the (11-20) HfTaNb surface (space group P3m1) (7.0 Å thick) was studied in HSE06, where its density of states within about 0.2 eV of the Fermi level equals 0.969 states/eV per atom.
the (11-20) ordered YAs<sub>0.5</sub>Sb<sub>0.5</sub> surface (space group P6<sub>3</sub>/mmc) (6.2 Å thick) was studied in r²SCAN, where its calculated band gap equals 0.26 eV.
The neutral point defect Sr<sub>i</sub> in SrCu (space group Pnma) (32 atoms per supercell) was studied in OFR2, where its density of states within about 0.4 eV of the Fermi level equals 0.598 states/eV per atom.
The neutral point defect V<sub>Sc</sub> in ScHfMo<sub>4</sub> (space group F-43m) (24-atom host supercell, chemical potentials taken from the elemental phases) was studied in PBEsol, where its defect formation energy equals 5.33 eV.
Within vdW-DF3-opt2, the point defect F<sub>O</sub> in Nb<sub>6</sub>O (space group C2/m) (1 out of 4) is found to have a density of states within about 0.4 eV of the Fermi level of 0.742 states/eV per atom.
Within HSE06, In<sub>7</sub>NiSe<sub>8</sub> (space group P3m1) (dopants close together) (remark: doubtful) is found to have a calculated widest gap near the Fermi level of 0.801 eV.
La3Pd4Zn4 (space group C2/m) was studied in vdW-DF-cx, where its density of states within about 0.4 eV of the Fermi level equals 0.550 states/eV per atom.
WReS<sub>2</sub>Te<sub>2</sub> (space group Cm) was studied in HSE06+D3(BJ), where its volume equals 19.9 Å³/atom.
The point defect Cs<sub>Ba</sub> in Ba<sub>2</sub>CaS<sub>3</sub> (space group P-3m1) (1 out of 8) was studied in r²SCAN, where its substitution energy equals 4.24 eV.
Within HSE06+D3, CaI<sub>2</sub> (space group R-3m) is found to have a lattice constant a of 4.519 Å, a lattice constant c of 21.63 Å, a density of 3.827 g/cm³, a mean distance to the nearest neighbour of 3.144 Å and a mean spacing of the layers of 7.211 Å. In experiments on CaI2 (P-3m1), the density is 3.96 g/cm³ (288 to 298 K).
Within r2SCAN+D3(BJ), a 2D sheet of 4H-AgI (4-layer slab) is found to have an electron affinity of 3.88 eV.
Within PBEsol, LaSO (space group Cmce) is found to have a volume of 18.8 Å³/atom. When it is measured, the volume is 19.43 Å³/atom (diffraction).
Ta<sub>3</sub>Mo<sub>8</sub> (space group C2/m) was studied in r2SCAN+rVV10, where its density of states within about 0.4 eV of the Fermi level equals 0.463 states/eV per atom.
Within r2SCAN+SOC, the neutral point defect V<sub>Ge</sub> (next to 6 Nb and 3 Pd) in NbPdGe (space group P-62m) (27-atom host supercell, chemical potentials taken from the elemental phases) (remark: doubtful: it includes the strain energy of another functional's geometry) is found to have a defect formation energy of 2.78 eV.
Within HSE06, a neutral P-on-Al antisite (next to 1 As and 3 P) in Ga3Al3P4As2 (space group Cm) (36-atom cell, from the pure elements) (remark: doubtful: it includes the strain energy of another functional's geometry) is found to have a defect formation energy of 3.46 eV.
Within HSE06, WMo<sub>2</sub>O<sub>8</sub> (space group P-3m1) is found to have a calculated band gap of 0.00 eV.
Within r²SCAN, a neutral Ti-on-W antisite in Zr3TiWSi3 (space group P-6c2) (32-atom cell) is found to have a density of states within about 0.4 eV of the Fermi level of 0.534 states/eV per atom.
Within PET-OMat-S (machine-learned potential), the point defect Co<sub>Nb</sub> in NbTe<sub>4</sub> (space group C2/c) (1 out of 6) is found to have a substitution energy of 2.56 eV.
Within PBEsol, the (10-10) Ti<sub>3</sub>TaNb<sub>2</sub>Ru<sub>6</sub> surface (space group P-3m1) (3.8 Å thick) (remark: doubtful) is found to have a density of states within about 0.2 eV of the Fermi level of 0.952 states/eV per atom.
La<sub>3</sub>Pt<sub>3</sub>Ni (space group Imm2) was studied in r²SCAN, where its density of states within about 0.2 eV of the Fermi level equals 0.755 states/eV per atom.
MgNi4As2 (space group P42/mnm) was studied in SevenNet-l3i5 (machine-learned potential), where its shear modulus (Hill average) equals 28.77 GPa, its Young's modulus (Hill average) equals 80.38 GPa, its elastic constant C11 equals 139.8 GPa, its elastic constant C12 equals 114.8 GPa, its elastic constant C13 equals 121.0 GPa and its elastic constant C33 equals 205.6 GPa.
Within HSE06, the (010) Sc<sub>2</sub>SbBi surface (space group Pbcm) (10.8 Å thick) (remark: doubtful: it includes the strain energy of another functional's geometry) is found to have a surface energy of 0.88 J/m2.
the (11-20) Nb<sub>2</sub>VWC<sub>3</sub> surface (space group R3m) (4.6 Å thick) was studied in HSE06, where its work function equals 3.73 eV.
Ag<sub>4</sub>AlGaB<sub>2</sub>S<sub>8</sub> (space group C2) was studied in r²SCAN, where its hole mass (harmonic mean over directions) equals 0.904 m_e and its energy of mixing from Ag2GaBS4 and Ag2AlBS4 in the I-4 structure equals -0.031 meV/atom.